Calculated properties

* GeSb₂Se₄, ultrathin sheet: r2SCAN (remark: doubtful) electron affinity 5.54 eV
* Ba₂O₆PbRu (No. 123), under uniaxial strain of +3.6% in the [100] direction, other dimensions fixed: PBEsol theoretical band gap 0.00 eV
* AlZr₂ (No. 140), +1% equibiaxial strain in (001): EAM (force field) (remark: doubtful: it relaxed to a cell whose proportions differ from the given one's by over 8%) volume 21.5 Å³ per atom
* Ga5P3As2 (R3m): GFN1-xTB (tight binding) (remark: without LO-TO splitting) top optical phonon 336 cm⁻¹
* delta-tantalum nitride: PBE elastic constant C44 55.97 GPa, Poisson's ratio (Hill average) 0.345, longitudinal speed of sound in a polycrystal 5.685 km/s, transverse speed of sound in a polycrystal 2.763 km/s, elastic Debye temperature 418.1 K
* C₂HfTi (No. 12): r2SCAN density of states within about 0.2 eV of the Fermi level 0.126 states/eV per atom
* NiO₆Sr₂Te (No. 87): PBEsol energy of formation -1.95 eV per atom
* CuPt-ordered GaAlAs2 (R3m), at 1 GPa: GW (G0W0@PBEsol) theoretical smallest direct gap 1.550 eV
* zinc-blende ZnS (No. 216), at p = 6 GPa: PBEsol (remark: without LO-TO splitting) top optical phonon 311 cm⁻¹ [expt.: ZnS (F-43m) at ambient pressure: highest zone-centre phonon = 277 cm⁻¹ (Raman scattering at room temperature)]
* CoNiSi₄ (No. 12), +1.5% [001] uniaxial strain: PBE lattice constant a 12.60 Å, lattice constant b 3.788 Å, lattice constant c 6.709 Å, density 4.842 g/cm³, mean distance to the nearest neighbour 2.324 Å, shortest distance from Si to its first shell of neighbours 2.316 Å
* Mo₂ReS₈Ti (No. 156), lattice parameters set to ZrMo₂ReS₈ values: PBE+D3(BJ) theoretical band gap 0.00 eV
* Hf₂S₄Se₃TeTi₂, ultrathin sheet, uniaxial ε = +1.5% along the shortest lattice translation: PET-OMAD-S (machine-learned potential) energy relative to the unstrained cell 1.490 meV/atom, uniaxial stress, positive in tension 0.875 N/m
* CoPdRu₂Si₈ (No. 160): PBEsol density of states within about 0.4 eV of the Fermi level 0.365 states/eV per atom
* GeO₈SiSn₂ (No. 35), +1% equibiaxial strain in (001): PBE mean electron mass 0.21 electron masses
* GeNi₄Si₃ (No. 4), at p = 2 GPa: PBEsol volume 12.0 Å³ per atom
* magnesium chloride, ultrathin sheet: PBE+D3(BJ) ionization potential 8.23 eV
* cubic dicalcium germanide: PBE volume 31.3 Å³ per atom [expt.: Ca2Ge (P63mc): volume = 31.39 Å³/atom (diffraction)]
* PtSi₄Ti (No. 38), lattice parameters set to TiNiSi₄ values: r2SCAN density of states within about 0.2 eV of the Fermi level 0.500 states/eV per atom
* Ag₂In₂Si (No. 8), at p = 8 GPa: PBEsol lattice constant a 9.393 Å, lattice constant b 4.072 Å, lattice constant c 6.600 Å, density 8.870 g/cm³, mean distance to the nearest neighbour 2.826 Å, shortest distance from In to its first shell of neighbours 2.844 Å
* B2 AgCd: PBEsol density of states within about 0.2 eV of the Fermi level 0.249 states/eV per atom
* lithium bismuthate (No. 167): MACE-MPA-0 (machine-learned potential) volume 12.5 Å³ per atom
* Ag2FeO2 (R-3m): PBE volume 12.5 Å³ per atom
* SbScSe₃, ultrathin sheet: PBEsol energy of formation -0.94 eV per atom
* CoPtSi₂ (No. 123): PBEsol energy of formation -0.37 eV per atom
* calcium bromide chloride (No. 10), -1.2% equibiaxial strain in (001): PBEsol (remark: doubtful) hole mass (harmonic mean over directions) 1.527 m_e
* AlGaB2N4 (Amm2): HSE06@PBE theoretical smallest direct gap 4.556 eV
* BiCuTe₂ (No. 160), at p = 1 GPa: PBE volume 32.6 Å³ per atom
* AlAsInP (No. 156), +3% [112̄0] uniaxial strain: PET-MAD-S 1.6 (machine-learned potential) lowest optical phonon at the zone centre (negative if imaginary) 73.92 cm⁻¹
* InN₃Sc₂ (No. 139), -0.5% equibiaxial strain in (001): mBJ theoretical band gap 1.46 eV
* Mg₅Se₂Te₃ (No. 12): PET-OMAD-S (machine-learned potential) volume 23.5 Å³ per atom
* Au₈O₃S (No. 111): PBEsol density 12.36 g/cm³, mean distance to the nearest neighbour 2.054 Å, lattice constant a 4.771 Å, lattice constant c 9.778 Å, mean distance from the Au site to its first shell of neighbours 2.039 Å
* S₄SnTi (No. 7), +1.2% equibiaxial strain in (001): HSE06 (remark: doubtful: the k-points may have missed a band edge, or a crossing of bands) theoretical smallest direct gap 1.031 eV